First-principles data

[r²SCAN] orthorhombic Sc7Pd39Sn8SiB (Imm2): calculated band gap = 0.00 eV
[HSE] monoclinic europium molybdenum oxide (Eu2Mo3O12) (C2/c): calculated band gap = 3.13 eV
[HSE] orthorhombic Al5Sb3Te3 (I212121): calculated band gap = 1.81 eV
[r²SCAN] cubic calcium lead oxide (Ca2PbO4) (Fd-3m): calculated band gap = 1.29 eV [experimental value: Ca2PbO4 (orthorhombic, Pbam): band gap = 2.94 eV (powder)]
[HSE] AlGeO2(AsO4) (P1): calculated band gap = 5.36 eV
[HSE] rhombohedral Hf5CN4 (R-3m): calculated band gap = 0.00 eV
[HSE] CuP3O8 (P-1): calculated band gap = 3.33 eV
[r2SCANh] monoclinic Mg2Si2As3P (C2): calculated band gap = 1.96 eV
[r²SCAN] trigonal Ba2Sc8Mg7Zr16C19 (P-3m1): calculated band gap = 0.00 eV
[HSE] orthorhombic RbKAl2Ta2O6F6 (Imm2): calculated band gap = 5.93 eV
[HSE] trigonal Ga2SiS2 (P-3m1): calculated band gap = 1.42 eV
[DD-r2SCANH with spin-orbit coupling] MgIn2SnN4 (Pmn21): calculated band gap = 1.77 eV